compound, symmetry, functional, V/N [Å³ per atom], expt.
BaF4Mn, No. 36, LDA, 14.7, "volume = 16.13 Å³/atom (296 K, diffraction)"
Cu6Sn5, No. 15, r2SCAN+D4, 17.4, volume = 17.78 Å³/atom (diffraction)
Rh, No. 225, r2SCAN+D3, 13.5, volume = 13.75 Å³/atom (diffraction)
B2 TiOs, Pm-3m, r2SCAN, 14.7, volume = 14.47 Å³/atom (diffraction)
double perovskite Ba2EuO6Sb, -, r2SCAN+D4, 15.3, volume = 15.29 Å³/atom (diffraction)
In3Ru, No. 136, vdW-DF2, 25.6, -
D03 Mn3Si, -, HSE06+D3, 14.0, volume = 11.71 Å³/atom (diffraction)
C14 HfMn2, No. 194, PBEsol, 13.5, volume = 14.79 Å³/atom (diffraction)
monoclinic Cu2GeS3, No. 9, r2SCANh, 18.3, -
CeIn5Rh, No. 123, rVV10, 24.6, -
FeLa4Sb2Se10, No. 57, HSE06, 25.5, "volume = 25.19 Å³/atom (293 K, diffraction)"
AgGeYb, No. 189, BLYP, 22.7, volume = 19.81 Å³/atom (diffraction)
LaAgSb2, P4/nmm, vdW-DF-cx, 25.7, -
Be2O4Si, No. 148, LAK, 8.9, "volume = 8.75 Å³/atom (298 K, diffraction)"
GdC2, I4/mmm, PBE, 14.6, -
rock-salt AgCl, Fm-3m, HSE06, 22.0, volume = 21.33 Å³/atom (diffraction)
Ge2Hf3, No. 127, revPBE, 19.3, -
rock-salt HfN, No. 225, HSE06, 11.5, volume = 11.53 Å³/atom (diffraction)
BiTe2Tl, No. 166, HSE06+D3, 32.9, -
calciotantite (CaO11Ta4), -, PBE+D3, 13.0, volume = 12.84 Å³/atom (diffraction)
B2 CoZr, -, "PET-OMATPES (a learned potential that was trained on r2SCAN), at its own relaxed structure and not DFT's", 16.5, volume = 16.29 Å³/atom (diffraction)
B3NaO5, No. 14, vdW-DF3-opt2, 11.0, volume = 11.12 Å³/atom (diffraction)
AgHf, No. 129, OFR2, 18.9, -
Al3Pt2, No. 164, "PET-OMATPES (a learned potential that was trained on r2SCAN), at its own relaxed structure and not DFT's", 15.9, -
O13V6, No. 12, vdW-DF-cx, 11.3, volume = 11.49 Å³/atom (diffraction)
perovskite F3MnNa, -, RPBE, 14.0, volume = 12.76 Å³/atom (diffraction)
GeS3Sn, No. 14, SCAN, 26.1, volume = 24.47 Å³/atom (diffraction)
rock-salt ZrN, Fm-3m, HSE06, 11.9, volume = 11.99 Å³/atom (diffraction)
Ag2Sc, No. 139, PBE, 19.0, -
zinc-blende AlP, -, revPBE, 21.2, -
In6S7, No. 11, LDA, 21.8, volume = 22.86 Å³/atom (diffraction)
scheelite-type CaO4W, -, PBE, 13.5, "volume = 13.02 Å³/atom (298 K, diffraction)"